Task: estimate the revPBE+D3(BJ) result for InAlN2 (space group R3m) (+3% biaxial strain in the (0001) plane).
Answer: calculated electronic band gap 1.01 eV
As measured, Al0.5In0.5N (alloy, wurtzite, P63mc) has an optical gap of 2.56 eV (film, sputtered on sapphire, degenerate n-type 10^20-10^21 cm-3, Burstein-Moss shifted).

Task: estimate the DFT-PBEsol result for AuCuIn2 (space group P-3m1, trigonal).
Answer: calculated electronic band gap 0.00 eV

Q: What does DFT-PBEsol give for half-Heusler HfPtGe (space group F-43m, cubic) (ε_[001] = +2.4%, uniaxial)?
A: The calculated electronic band gap is 1.06 eV.

Task: estimate the DFT-PBEsol result for CaC2 (space group I4/mmm, tetragonal) ((100)-plane biaxial strain: +2.4%, cell clamped out of plane).
Answer: calculated electronic band gap 1.15 eV

Task: estimate the DFT-PBEsol result for rock-salt PbTe (P = 1 GPa).
Answer: calculated electronic band gap 0.60 eV
In experiments on PbTe (rock salt, Fm-3m) at ambient pressure, the band gap is 0.19 eV (4 K, earlier experiment).

Task: estimate the GW (G0W0 from PBE) result for zinc-blende InP (space group F-43m) (-1.5% uniaxial strain along [111]).
Answer: calculated electronic band gap 1.26 eV
When unstrained InP (cubic (-43m), F-43m) is measured, the band gap is 1.35 eV.

Task: estimate the HSE06@PBE result for B1 SrS.
Answer: calculated electronic band gap 3.48 eV
In experiments on SrS (Fm-3m), the band gap is 4.1 eV (298 K).

Task: estimate the DFT (LDA) result for Li (space group Fm-3m, cubic) ((110)-plane biaxial strain: +3.6%, cell clamped out of plane).
Answer: calculated electronic band gap 0.00 eV
Measurements on unstrained Li (bcc, Im-3m) find a band gap of 0 eV (a metal, no gap).